ordered Si$_{1.5}$Ge$_{0.5}$COS in P1, triclinic by r2SCAN0 → calculated E$_{gap}$ 4.34 eV
TaTiSi$_4$ in Amm2, orthorhombic, (010)-oriented surface, 7.1 Å film by BLYP (remark: doubtful: it includes the strain energy of another functional's geometry) → surface energy σ 1.17 J/m²
ε-dititanium nitride, (001)-oriented surface, 6.1 Å film by DFT-PBE → DOS within ~0.2 eV of E$_F$ 1.074 states/eV per atom
SiGe$_2$N$_4$ in P2$_1$/m, monoclinic, (010)-oriented surface, 6.0 Å film by DFT-PBEsol → avg. NN distance r$_{NN}$ 1.725 Å, slab thickness d between the centres of the outermost atoms 5.090 Å, closest atom–atom distance 1.628 Å
Au in Fm-3m, (111) surface, 7.1 Å film by EAM (force field) → surface energy σ 0.53 J/m²; vs observed: Au (Fm-3m): mean surface energy 1.4 J/m² (solid-vapor)
Ga$_2$NAs in R3m, rhombohedral, (11-20)-oriented surface, 7.2 Å film by PBE+D3(BJ) → IP 4.89 eV
In2Ga3As5 in I-4m2, (100) surface, 8.2 Å film by DFT-PBEsol → electron affinity (EA) 4.00 eV
WHfNa$_2$O$_6$ in R-3, rhombohedral by PET-OMat-S (machine-learned potential) → highest Γ-point phonon frequency of the simulation cell 900.5 1/cm
ordered Sn$_{1.5}$Ge$_{0.5}$SiN$_4$ in Pm, monoclinic, Al on the Sn site (Al$_{Sn}$) (site 1 of 3), 1 in 6 by MACE-MPA-0 (machine-learned potential) → substitutional energy -2.28 eV
Sn$_2$GeS$_2$Se$_4$ in Cm, monoclinic, free-standing 2D crystal, 2 layers by r2SCAN+D3(BJ) → average electron effective mass 0.34 m_e
monoclinic KO$_3$Cl, (010)-oriented surface, 8.4 Å film by DFT-r2SCAN → surface energy σ 0.24 J/m²
ordered Hf$_{0.5}$Ti$_{0.5}$N in C2/m, monoclinic, (010)-oriented surface, 4.6 Å film by DFT-PBEsol → surface energy σ 3.09 J/m²
ordered In$_{0.25}$Al$_{0.125}$Ga$_{0.625}$ in Fmmm, orthorhombic, Hg on the Ga site (Hg$_{Ga}$) (12-fold site), 10% Hg by DFT-PBE → DOS within ~0.4 eV of E$_F$ 0.408 states/eV per atom
ZrMoW2Te8 in Pm by rVV10 → mass density 7.979 g/cm³, avg. NN distance r$_{NN}$ 2.807 Å, cell length a 6.622 Å, unit-cell edge length b 3.597 Å, unit cell dimension c 13.79 Å, ∠(a, c) of the conventional cell 93.24 deg
Ru2GaAl in P4/mmm, neutral Al vacancy, 32-atom cell, from the pure elements by DFT-PBEsol → defect formation enthalpy ΔH$_f$ 4.44 eV
FeMn in Pm-3m, cubic by DFT-r2SCAN → spin polarization ratio near the Fermi energy 50.87 %, maximum local spin moment 2.018 μ_B
Nb3O7F in Cmmm by DFT-PBE → formation energy -2.74 eV atom⁻¹
Cu$_2$GeSe$_4$ in I-42m, tetragonal, (101)-oriented surface, 14.3 Å film by DFT-PBE (remark: doubtful: it includes the strain energy of another functional's geometry) → surface energy σ 0.31 J/m²
2H delafossite silver cobalt oxide, (11-20)-oriented surface, 7.2 Å film by DFT-PBE → vacuum work function 4.52 eV
ordered Hf$_{0.5}$Zr$_{0.5}$N in P-6m2, hexagonal, (11-20)-oriented surface, 6.3 Å film by optB88-vdW (remark: doubtful: it includes the strain energy of another functional's geometry) → surface energy σ 2.73 J/m²
GeSi4 in Imma, Bi substituting for Ge, 1 in 6 by DFT-PBE → substitutional energy 1.60 eV
AsSbS$_3$ in C2/m, monoclinic, neutral Sb monovacancy (V$_{Sb}$), 30-atom cell by BLYP+D3(BJ) → calculated largest E$_g$ near the Fermi energy 0.926 eV, calculated HOMO-LUMO energy gap ΔE$_{HL}$ 0.000 eV; vs observed: AsSbS3 (amorphous): optical gap 1.87 eV (film, 298 K, indirect allowed Tauc fit, after 532 nm laser illumination, optical transmission)
HfO2 in P42/nmc by HSE06@PBE → calculated E$_{gap}$ 6.43 eV; vs observed: HfO2 (amorphous): band gap 5.7 eV (electron energy loss spectroscopy)
AlGaO$_3$ in R3c, rhombohedral, Ge on the Al site (Ge$_{Al}$), 1 in 8 by DFT-PBEsol → calculated largest E$_g$ near the Fermi energy 3.235 eV, calculated HOMO-LUMO energy gap ΔE$_{HL}$ 0.000 eV; vs observed: AlGaO3 (alloy, R-3c): band gap 6.45 eV (film, XPS energy-loss onset)
In2Ga2SSe3 in P3m1, P substituting for S, 1 in 4 by PBE+D3(BJ) → cell length a 3.864 Å, unit cell dimension c 16.02 Å, mean dopant-site bond length (CN = 3) 2.379 Å, volume change per atom -0.778 %
LaRbO$_2$ in R-3m, rhombohedral by DFT-PBE → cell length a 3.756 Å, unit cell dimension c 19.80 Å, mass density 5.280 g/cm³, avg. NN distance r$_{NN}$ 2.612 Å, closest atom–atom distance 2.474 Å; vs observed: a = 3.739, c = 19.64 Å (diffraction)
ordered YTa$_{0.5}$Nb$_{0.5}$O$_4$ in C2, monoclinic, neutral Nb-on-Y antisite (Nb$_{Y}$) (site 1 of 2), 24-atom cell by DFT-r2SCAN → net spin magnetic moment per cell 2 μ_B
Hf$_2$PS$_2$Cl in Pm, monoclinic, free-standing 2D crystal, 1 layer by HSE06@PBE → calculated smallest valence-to-conduction band gap at the same k-point 1.156 eV
ordered PbS$_{0.75}$Se$_{0.25}$ in P4/mmm, tetragonal, N on the S site (N$_{S}$) (site 1 of 2), 1 in 12 by DFT-PBEsol → calculated HOMO-LUMO energy gap ΔE$_{HL}$ 0.000 eV, calculated largest E$_g$ near the Fermi energy 0.265 eV
Al$_4$Cu$_5$Ir in C2/m, monoclinic, (010)-oriented surface, 4.0 Å film by DFT-r2SCAN → vacuum work function 4.52 eV
ZrHfS3Se in P3m1, Bi substituting for Se, 1 in 4 by rev-vdW-DF2 (remark: doubtful: it includes the strain energy of another functional's geometry) → substitutional energy 2.31 eV
calcium chloride (CaCl$_2$) in Fm-3m, cubic, (111)-oriented surface, 3.8 Å film by PW91 → IP 7.40 eV